Relaxed structures from a DFT study of Rh on Ga's site in Ga2O3 (C2/m); octahedral Ga site, neutral

They can include metastable forms, forms that only their symmetry keeps from distorting, and reference structures, such as a clean host or a free molecule. Many lattices were held, and may come from another functional.

A supercell with the defect (35 Ga, 54 O and 1 Rh atoms), relaxed in r2SCAN:
90
Lattice="0 9.1397 0 7.5287 4.5699 -5.651 -10.8849 0 -5.6579" pbc="T T T"
O -3.653 6.093 -9.925
O -3.653 9.139 -9.919
O -3.652 12.185 -9.926
Ga -2.66 4.57 -9.627
Ga -2.652 7.616 -9.64
Ga -2.652 10.662 -9.64
O -5.92 4.57 -9.098
O 0.19 6.136 -9.098
O -5.923 7.618 -9.099
O 0.213 9.14 -9.095
O -5.92 10.663 -9.098
O 0.192 12.144 -9.098
O -2.177 4.569 -7.858
O -2.193 7.619 -7.859
O -2.193 10.658 -7.86
Ga -5.449 4.57 -7.321
Ga 0.695 6.091 -7.331
Ga -5.441 7.614 -7.327
Ga 0.693 9.14 -7.32
Ga -5.44 10.666 -7.326
Ga 0.697 12.19 -7.331
O -4.449 3.05 -7.031
O 1.692 4.571 -7.036
O -4.449 6.091 -7.031
O 1.69 7.616 -7.031
O -4.464 9.14 -7.005
O 1.691 10.664 -7.031
Ga -8.7 1.534 -6.721
Ga -2.534 3.045 -6.7
Ga -8.691 4.569 -6.702
Ga 3.603 4.569 -6.703
Ga -2.535 6.093 -6.699
Ga -8.7 7.604 -6.72
Ga 3.6 7.618 -6.692
Ga -2.542 9.139 -6.695
Ga 3.601 10.66 -6.693
O -6.799 1.569 -6.028
O -0.641 3.045 -6.016
O -6.788 4.569 -6.013
O 5.49 4.57 -6.002
O -0.64 6.092 -6.015
O -6.799 7.57 -6.027
O 5.491 7.619 -6
O -0.645 9.139 -6.012
O 5.491 10.66 -6
O -8.858 3.055 -5.31
O -2.703 4.569 -5.3
O -8.858 6.085 -5.31
O 3.431 6.092 -5.294
O -2.702 7.611 -5.299
O -8.889 9.14 -5.328
O 3.431 9.14 -5.293
O -2.702 10.667 -5.299
O 3.431 12.187 -5.294
Rh -6.965 9.14 -4.69
Ga -6.952 3.062 -4.612
Ga -0.814 4.57 -4.614
Ga -6.952 6.078 -4.612
Ga 5.322 6.093 -4.602
Ga -0.812 7.616 -4.611
Ga 5.325 9.14 -4.603
Ga -0.812 10.663 -4.612
Ga 5.322 12.187 -4.602
O -5.035 3.048 -4.274
O 1.095 4.568 -4.282
O -5.035 6.089 -4.274
O 1.098 7.616 -4.274
O 1.098 10.661 -4.274
O -4.994 9.138 -4.213
Ga -4.027 1.534 -3.974
Ga 2.091 3.047 -3.991
Ga -4.035 4.568 -3.983
Ga 2.091 6.09 -3.991
Ga -4.027 7.603 -3.974
Ga 2.095 9.139 -3.984
O -1.176 3.047 -3.454
O -1.176 6.092 -3.453
O -1.176 9.14 -3.453
O -3.55 1.531 -2.196
O 2.557 3.052 -2.212
O -3.564 4.569 -2.204
O 2.556 6.086 -2.212
O -3.55 7.607 -2.196
O 2.565 9.138 -2.205
Ga -0.717 3.049 -1.674
Ga -0.716 6.091 -1.673
Ga -0.716 9.14 -1.674
O 0.28 1.525 -1.387
O 0.282 4.57 -1.384
O 0.28 7.615 -1.387

A supercell with the defect (63 Ga, 96 O and 1 Rh atoms), relaxed in r2SCAN:
160
Lattice="0 -12.1863 0 10.8849 0 5.6579 -2.7817 -6.0931 11.3065" pbc="T T T"
O -0.295 -10.662 1.381
O -0.295 -7.615 1.382
O -0.295 -4.571 1.382
O -0.295 -1.524 1.381
Ga 0.697 -12.186 1.68
Ga 0.705 -9.139 1.667
Ga 0.703 -6.093 1.669
Ga 0.705 -3.047 1.667
O 3.55 -10.618 2.208
O 3.573 -7.607 2.211
O 3.573 -4.579 2.211
O 3.549 -1.568 2.209
O 1.18 -12.186 3.449
O 1.172 -9.137 3.446
O 1.174 -6.093 3.446
O 1.172 -3.048 3.446
Ga 4.05 -10.665 3.977
Ga 4.048 -7.616 3.987
Ga 4.048 -4.569 3.987
Ga 4.051 -1.52 3.977
O 5.045 -12.186 4.275
O 5.045 -9.14 4.277
O 5.044 -6.093 4.281
O 5.045 -3.046 4.277
Ga 0.822 -13.71 4.606
Ga 6.957 -12.186 4.609
Ga 0.822 -10.661 4.606
Ga 6.955 -9.136 4.618
Ga 0.818 -7.615 4.605
Ga 6.955 -6.093 4.613
Ga 0.818 -4.57 4.605
Ga 6.955 -3.049 4.618
O 2.714 -13.709 5.294
O 8.846 -12.186 5.307
O 2.714 -10.663 5.294
O 8.846 -9.135 5.308
O 2.71 -7.616 5.297
O 8.845 -6.093 5.305
O 2.71 -4.57 5.297
O 8.846 -3.051 5.308
O 0.652 -12.186 6.01
O 6.787 -10.663 6.017
O 0.652 -9.14 6.008
O 6.786 -7.615 6.016
O 0.651 -6.093 6.009
O 6.786 -4.57 6.016
O 0.652 -3.047 6.008
O 6.787 -1.523 6.017
Ga 2.544 -12.187 6.697
Ga 8.677 -10.663 6.708
Ga 2.544 -9.141 6.698
Ga 8.68 -7.616 6.708
Ga 2.542 -6.093 6.697
Ga 8.68 -4.571 6.708
Ga 2.544 -3.046 6.698
Ga 8.678 -1.524 6.708
O -1.685 -13.708 7.027
O 4.454 -12.186 7.034
O -1.685 -10.666 7.027
O 4.454 -9.139 7.035
O -1.683 -7.617 7.032
O 4.452 -6.093 7.039
O -1.683 -4.57 7.032
O 4.454 -3.047 7.035
Ga -0.688 -15.231 7.314
Ga 5.45 -13.709 7.325
Ga -0.686 -12.187 7.32
Ga 5.45 -10.663 7.325
Ga -0.688 -9.143 7.314
Ga 5.45 -7.616 7.327
Ga -0.685 -6.094 7.319
Ga 5.45 -4.57 7.327
O 2.185 -13.71 7.859
O 8.324 -12.187 7.868
O 2.185 -10.664 7.859
O 8.319 -9.139 7.868
O 2.187 -7.617 7.86
O 8.319 -6.093 7.868
O 2.187 -4.57 7.86
O 8.319 -3.048 7.868
O -0.222 -15.226 9.092
O 5.92 -13.709 9.103
O -0.221 -12.186 9.099
O 5.92 -10.663 9.103
O -0.222 -9.147 9.092
O 5.911 -7.613 9.106
O -0.216 -6.093 9.098
O 5.911 -4.573 9.106
Ga 2.654 -13.708 9.637
Ga 8.795 -12.186 9.645
Ga 2.654 -10.665 9.637
Ga 8.796 -9.14 9.643
Ga 2.661 -7.62 9.635
Ga 8.792 -6.093 9.644
Ga 2.661 -4.567 9.634
Ga 8.796 -3.046 9.643
O 3.652 -15.23 9.931
O 9.794 -13.709 9.933
O 3.651 -12.186 9.93
O 9.794 -10.663 9.933
O 3.651 -9.143 9.931
O 9.79 -7.616 9.935
O 9.79 -4.57 9.935
O 3.638 -6.093 9.956
Ga -0.595 -16.744 10.242
Ga -0.594 -7.629 10.242
Ga 5.565 -15.232 10.264
Ga -0.584 -13.707 10.26
Ga 5.564 -12.186 10.262
Ga -0.584 -10.666 10.26
Ga 5.565 -9.14 10.264
Ga 5.559 -6.093 10.272
O 1.304 -16.71 10.935
O 1.316 -13.704 10.949
O 1.316 -10.668 10.949
O 1.304 -7.663 10.935
O 7.458 -15.232 10.952
O 7.457 -12.186 10.952
O 7.458 -9.141 10.952
O 7.456 -6.093 10.954
O -0.785 -6.093 11.634
O -0.753 -15.222 11.653
O 5.398 -13.708 11.665
O -0.745 -12.186 11.661
O 5.398 -10.665 11.665
O -0.753 -9.151 11.653
O 5.4 -7.622 11.666
O 5.4 -4.564 11.667
Rh 1.139 -6.093 12.272
Ga 1.151 -15.211 12.351
Ga 7.288 -13.709 12.354
Ga 1.152 -12.186 12.351
Ga 7.288 -10.665 12.355
Ga 1.151 -9.161 12.351
Ga 7.29 -7.618 12.355
Ga 7.29 -4.57 12.355
O 3.068 -15.228 12.689
O 3.065 -12.186 12.689
O 3.068 -9.144 12.689
O 3.11 -6.093 12.751
Ga 4.074 -16.743 12.992
Ga 4.065 -13.707 12.98
Ga 4.065 -10.665 12.98
Ga 4.074 -7.629 12.992
O 6.928 -15.231 13.514
O 6.927 -12.187 13.515
O 6.928 -9.142 13.514
O 6.927 -6.094 13.513
O 4.55 -16.747 14.769
O 4.534 -13.708 14.759
O 4.534 -10.664 14.759
O 4.55 -7.625 14.769
Ga 7.389 -15.229 15.293
Ga 7.393 -12.187 15.293
Ga 7.389 -9.144 15.293
Ga 7.388 -6.093 15.292
O 8.384 -16.755 15.577
O 8.39 -13.708 15.581
O 8.39 -10.665 15.581
O 8.384 -7.618 15.577

A supercell with the defect (35 Ga, 54 O and 1 Rh atoms), relaxed in HSE06:
90
Lattice="0 9.1259 0 7.529 4.563 -5.6313 -10.8985 0 -5.6559" pbc="T T T"
O -3.661 6.084 -9.914
O -3.663 9.126 -9.909
O -3.661 12.168 -9.914
Ga -2.677 4.563 -9.615
Ga -2.672 7.605 -9.627
Ga -2.672 10.646 -9.627
O -5.912 4.563 -9.08
O 0.214 6.118 -9.078
O -5.914 7.606 -9.081
O 0.226 9.126 -9.071
O -5.913 10.647 -9.08
O 0.215 12.135 -9.078
O -2.208 4.563 -7.848
O -2.221 7.608 -7.85
O -2.22 10.644 -7.85
Ga -5.452 4.563 -7.306
Ga 0.697 6.081 -7.312
Ga -5.444 7.603 -7.312
Ga 0.695 9.127 -7.298
Ga -5.444 10.65 -7.311
Ga 0.698 12.172 -7.312
O -4.462 3.045 -7.016
O 1.684 4.564 -7.013
O -4.462 6.083 -7.016
O 1.683 7.605 -7.011
O -4.474 9.126 -6.996
O 1.683 10.648 -7.01
Ga -8.713 1.532 -6.716
Ga -2.543 3.041 -6.691
Ga -8.703 4.563 -6.698
Ga 3.598 4.563 -6.688
Ga -2.544 6.085 -6.691
Ga -8.713 7.594 -6.716
Ga 3.596 7.606 -6.679
Ga -2.55 9.126 -6.687
Ga 3.596 10.645 -6.68
O -6.809 1.555 -6.026
O -0.649 3.041 -6.014
O -6.8 4.563 -6.014
O 5.487 4.563 -5.994
O -0.648 6.084 -6.013
O -6.809 7.57 -6.026
O 5.487 7.608 -5.992
O -0.653 9.126 -6.009
O 5.487 10.645 -5.993
O -8.866 3.049 -5.297
O -2.707 4.563 -5.283
O -8.866 6.077 -5.297
O 3.432 6.084 -5.27
O -2.707 7.6 -5.281
O -8.889 9.126 -5.312
O 3.431 9.126 -5.27
O -2.707 10.65 -5.281
O 3.432 12.168 -5.27
Rh -6.971 9.126 -4.692
Ga -6.96 3.055 -4.603
Ga -0.816 4.563 -4.603
Ga -6.96 6.071 -4.603
Ga 5.323 6.084 -4.584
Ga -0.816 7.604 -4.599
Ga 5.325 9.126 -4.586
Ga -0.816 10.648 -4.6
Ga 5.323 12.169 -4.585
O -5.039 3.045 -4.276
O 1.095 4.562 -4.274
O -5.039 6.08 -4.276
O 1.097 7.605 -4.268
O 1.097 10.646 -4.268
O -5.006 9.125 -4.223
Ga -4.046 1.53 -3.976
Ga 2.082 3.043 -3.984
Ga -4.049 4.562 -3.984
Ga 2.082 6.082 -3.984
Ga -4.045 7.595 -3.976
Ga 2.085 9.125 -3.978
O -1.158 3.043 -3.443
O -1.158 6.083 -3.443
O -1.159 9.126 -3.442
O -3.578 1.528 -2.202
O 2.539 3.047 -2.209
O -3.589 4.563 -2.208
O 2.538 6.078 -2.208
O -3.578 7.597 -2.202
O 2.543 9.125 -2.203
Ga -0.708 3.045 -1.666
Ga -0.708 6.082 -1.667
Ga -0.708 9.126 -1.666
O 0.278 1.523 -1.378
O 0.281 4.563 -1.376
O 0.278 7.604 -1.378

A supercell with the defect (35 Ga, 54 O and 1 Rh atoms), relaxed in PBEsol:
90
Lattice="0 9.148 0 7.5225 4.574 -5.6366 -10.8866 0 -5.6577" pbc="T T T"
O -3.656 6.097 -9.914
O -3.659 9.148 -9.906
O -3.655 12.198 -9.914
Ga -2.663 4.574 -9.614
Ga -2.662 7.623 -9.628
Ga -2.662 10.673 -9.628
O -5.932 4.576 -9.089
O 0.179 6.129 -9.094
O -5.934 7.625 -9.088
O 0.197 9.149 -9.079
O -5.931 10.674 -9.088
O 0.182 12.169 -9.093
O -2.189 7.626 -7.851
O -2.189 10.669 -7.851
O -2.176 4.574 -7.847
Ga -5.449 4.575 -7.316
Ga 0.693 6.095 -7.327
Ga -5.443 7.623 -7.319
Ga 0.692 9.149 -7.308
Ga -5.442 10.675 -7.318
Ga 0.694 12.204 -7.327
O -4.455 3.052 -7.024
O 1.685 4.575 -7.021
O -4.456 6.099 -7.025
O 1.683 7.622 -7.024
O -4.466 9.149 -7
O 1.684 10.676 -7.024
Ga -8.701 1.535 -6.721
Ga -2.538 3.047 -6.695
Ga -8.693 4.573 -6.703
Ga 3.598 4.573 -6.695
Ga -2.539 6.1 -6.695
Ga -8.701 7.611 -6.721
Ga 3.595 7.624 -6.685
Ga -2.544 9.147 -6.692
Ga 3.596 10.671 -6.685
O -6.801 1.556 -6.015
O -0.643 3.047 -6.01
O -6.789 4.573 -6.008
O 5.486 4.574 -5.989
O -0.643 6.098 -6.008
O -6.8 7.591 -6.014
O 5.487 7.625 -5.987
O -0.648 9.147 -6.002
O 5.487 10.67 -5.987
O -8.86 3.058 -5.31
O -2.706 4.574 -5.295
O -8.86 6.091 -5.31
O 3.427 6.099 -5.285
O -2.707 7.62 -5.294
O -8.875 9.149 -5.322
O 3.426 9.149 -5.285
O -2.708 10.676 -5.294
O 3.427 12.198 -5.285
Rh -6.967 9.148 -4.693
Ga -6.954 3.065 -4.605
Ga -0.815 4.574 -4.606
Ga -6.954 6.084 -4.605
Ga 5.318 6.099 -4.588
Ga -0.815 7.623 -4.602
Ga 5.32 9.149 -4.588
Ga -0.816 10.674 -4.602
Ga 5.319 12.199 -4.588
O -5.036 3.052 -4.271
O 1.094 4.573 -4.271
O -5.036 6.093 -4.271
O 1.096 7.623 -4.266
O 1.096 10.671 -4.266
O -5.009 9.147 -4.211
Ga -4.039 1.533 -3.973
Ga 2.086 3.05 -3.983
Ga -4.039 4.573 -3.98
Ga 2.086 6.096 -3.983
Ga -4.039 7.613 -3.973
Ga 2.089 9.147 -3.977
O -1.183 3.051 -3.449
O -1.183 6.098 -3.449
O -1.184 9.149 -3.448
O -3.544 1.531 -2.2
O 2.566 3.054 -2.208
O -3.557 4.573 -2.205
O 2.566 6.092 -2.208
O -3.544 7.615 -2.2
O 2.57 9.147 -2.202
Ga -0.713 3.052 -1.673
Ga -0.712 6.097 -1.673
Ga -0.713 9.148 -1.673
O 0.28 1.526 -1.385
O 0.282 4.575 -1.383
O 0.28 7.624 -1.385
